Calculated properties

In2GaP3 (P3m1, No. 156) by r2SCAN → bulk modulus B0 73 GPa
hexagonal niobium diboride, -2% uniaxial strain along [0001] by SevenNet-l3i5 (machine-learned potential) → strain energy 3.757 meV/atom, uniaxial normal stress (compression negative) -6.539 GPa
LiF2 (Cmce) by rVV10 → near-Fermi-level density of states (DOS, window half-width ≈ 0.4 eV) 0.185 states/eV per atom, frequency of the highest optical mode at Γ in the computed cell 470.5 cm-1
IrWO5 (Amm2, No. 38), +1.6% biaxial strain in the (001) plane by PBEsol → volume per atom 13 Å³/atom
MnI2, sheet, +2% uniaxial strain along a shortest lattice vector by MS2 (remark: doubtful) → conduction-band effective mass 0.96 m_e
cubic aluminium antimonide by rSCAN → volume per atom 29 Å³/atom; vs measured: volume 28.86 Å³/atom (diffraction)
Ga3AlAs4 (P3m1), +1.2% uniaxial strain along [0001] by GW (G0W0@PBE) → calculated direct gap Eg,dir 1.351 eV; vs measured: Ga0.75Al0.25As (alloy, F-43m): band gap 1.81 eV (film, 300 K, direct, reflectivity)
Ge2SbGaTe5 (P3m1, No. 156), +0.5% biaxial strain in the (0001) plane by rev-vdW-DF2 → near-Fermi-level density of states (DOS, window half-width ≈ 0.2 eV) 0.291 states/eV per atom, strain energy 0.188 meV/atom, average in-plane stress (tensile positive) 0.361 GPa
CdCuS2 (R3m, No. 160), on the lattice of CdMnS2 by r2SCAN → near-Fermi-level density of states (DOS, window half-width ≈ 0.2 eV) 0.717 states/eV per atom, mean Fermi velocity ⟨vF⟩ 3.085 10⁵ m/s
HfTiGeSi3 (C2) by revPBE (remark: doubtful: it includes the strain energy of another functional's geometry) → ΔHf -0.4 eV per atom
B20 ruthenium monosilicide, +0.75% biaxial strain in the (001) plane by PBE0 (remark: doubtful: the step to a band edge, which was taken from another method's bands, may not hold here) → calculated band-gap energy 1.3 eV; vs measured: unstrained RuSi (P213): band gap 0.31 eV (activated resistivity)
trigonal tellurium, +3.6% uniaxial strain along [0001], other dimensions held by rev-vdW-DF2 (remark: without LO-TO splitting) → highest optical phonon frequency at Γ 116 cm-1; vs measured: unstrained Te (P3121): highest zone-centre phonon 141.2 cm⁻¹ (powder, Raman)
TaSnS4 (P2/m, No. 10) by r2SCAN+D3(BJ) (remark: doubtful: it includes the strain energy of another functional's geometry) → ΔHf -0.9 eV per atom
ZrGe3Si2N8 (C2, No. 5), +1.5% biaxial strain in the (001) plane by PBEsol → conduction-band effective mass 0.33 m_e
GdNi2Ga9 (P6/mmm, No. 191) by PBE+U → ΔHf -0.2 eV per atom
W3MoGeSi7 (Imm2) by PBE (remark: doubtful: it includes the strain energy of another functional's geometry) → ΔHf -0.3 eV per atom
Ni3Cu3InBi (Pm, No. 6), -0.5% biaxial strain in the (001) plane by LDA → near-Fermi-level density of states (DOS, window half-width ≈ 0.2 eV) 0.531 states/eV per atom, strain energy 0.422 meV/atom, average in-plane stress (tensile positive) -0.996 GPa
SrBiO2I (Cmcm, No. 63), -0.5% uniaxial strain along [100] by r2SCAN → calculated band-gap energy 3.3 eV
lithium bismuthate (R-3, No. 148) by PBE → conduction-band effective mass 0.37 m_e
FeNiB2 (Imma, No. 74) by MS2 → near-Fermi-level density of states (DOS, window half-width ≈ 0.4 eV) 0.390 states/eV per atom, near-EF spin polarization -24.72 %, largest on-site spin moment 0.990 μB
germanium monophosphide, 2D form, +0.75% biaxial strain in its plane by PET-OMAD-S (machine-learned potential) → strain energy 0.870 meV/atom, mean in-plane stress (σxx + σyy)/2 (negative in compression) 0.622 N/m
Sr2RuSnO6 (I4/m, No. 87) by SevenNet-l3i5 (machine-learned potential) (remark: not the ground state; without LO-TO splitting) → highest optical phonon frequency at Γ 705 cm-1
B1 calcium monoselenide by LDA → calculated band-gap energy 1.8 eV; vs measured: band gap 3.85 eV (NaCl type, single crystal, 2 K, indirect, X conduction band to Gamma valence band)
NbSiC2 (P6_3mc, No. 186) by PET-OMAD-S (machine-learned potential) (remark: without LO-TO splitting) → highest optical phonon frequency at Γ 731 cm-1